Computed values

Experiment gives AgGaSe2 (I-42d) a = 5.96 Å and a density of 5.71 g/cm³ (single crystal). Within GGA-PBE, chalcopyrite AgGaSe2 (I-42d) is found to have a cell length a of 6.046 angstrom, a cell length c of 11.27 angstrom, a calculated density of 5.410 g/cm^3, a mean nearest-neighbor separation of 2.513 angstrom and a closest atom–atom distance of 2.462 angstrom.
the CsCl-type MnNi(110) surface (6.1 Å thick) was studied in vdW-DF2, where its work function φ equals 4.43 eV.
Within PBE+D4, the (11-20) surface of MgCdTe2 (R3m) (4.6 Å film) is found to have a conduction band minimum below the vacuum level of 3.20 eV.
Within DFT-LDA, W substituting for Nb in KNbO3 (Pm) (under +2.25% of biaxial strain in the (001) plane, 1 in 6) (remark: doubtful) is found to have a cell length a of 3.889 angstrom.
Within MS2, triclinic Au2AgRb3C6N6 (P-1, No. 2) (remark: doubtful: it includes the strain energy of another functional's geometry) is found to have a mixing energy relative to RbAuC2N2 and RbAgC2N2 in the R-3 structure of -0.619 meV per atom.
Niobium replacing titanium (Nb_Ti) (site 1 of 2) in orthorhombic ordered TiSi0.75Ge0.25 (Pmmm, No. 47) (25% Nb doping) was studied in SCAN, where its density of states N(E) averaged over approximately EF ± 0.4 eV equals 0.532 states/eV per atom.
Zr3Ta3Al2C4 (P-3m1) was studied in PET-MAD-S 1.6 (machine-learned potential), where its VRH shear modulus G equals 108.5 GPa, its VRH Young's modulus equals 264.8 GPa, its elastic stiffness constant C11 equals 301.5 GPa, its elastic stiffness constant C12 equals 85.33 GPa, its elastic stiffness constant C13 equals 109.9 GPa and its elastic stiffness constant C33 equals 213.9 GPa.
orthorhombic tungsten hafnium oxide WHfO4 (Pmmm, No. 47) was studied in rSCAN, where its density of states N(E) averaged over approximately EF ± 0.4 eV equals 0.478 states/eV per atom.
Within GGA-PBE, the rhombohedral ordered AlP0.5Sb0.5(11-20) surface (R3m, No. 160) (8.3 Å thick) is found to have a conduction band minimum below the vacuum level of 4.18 eV.
the rhombohedral YTeF(11-20) surface (R-3m, No. 166) (4.1 Å thick) was studied in PET-OMAD-S (machine-learned potential), where its surface energy γ equals 0.38 J m-2.
Within GGA-PBE, tetragonal Hg-In compound HgIn2 (I4/mmm, No. 139) is found to have a density of states N(E) averaged over approximately EF ± 0.2 eV of 0.409 states/eV per atom and a mean Fermi speed of 13.09 10⁵ m/s.
monoclinic HfSSe (Cm, No. 8) was studied in r²SCAN+D3(BJ), where its cell volume per atom equals 23.7 Å3/atom.
Measurements on Sr2PdO3 (Immm) find a volume of 15.10 Å³/atom (diffraction). orthorhombic strontium palladium oxide Sr2PdO3 (Immm, No. 71) was studied in r²SCAN, where its cell volume per atom equals 15.1 Å3/atom.
Within DFT-LDA, the (001) surface of CuAl5 (P2/m) (20.0 Å film) is found to have a work function φ of 4.22 eV.
Within r²SCAN+SOC, a neutral hafnium vacancy (V_Hf) (site 2 of 2) in monoclinic ordered Hf0.6Zr0.4N (C2/m, No. 12) (30 atoms per supercell, pure elements as reference) (remark: doubtful: it includes the strain energy of another functional's geometry) is found to have an E_form of 2.08 eV.
Chlorine replacing selenium (Cl_Se) in trigonal PdTeSe (P3m1, No. 156) (1/9 substitution) was studied in rVV10, where its density of states N(E) averaged over approximately EF ± 0.4 eV equals 0.427 states/eV per atom.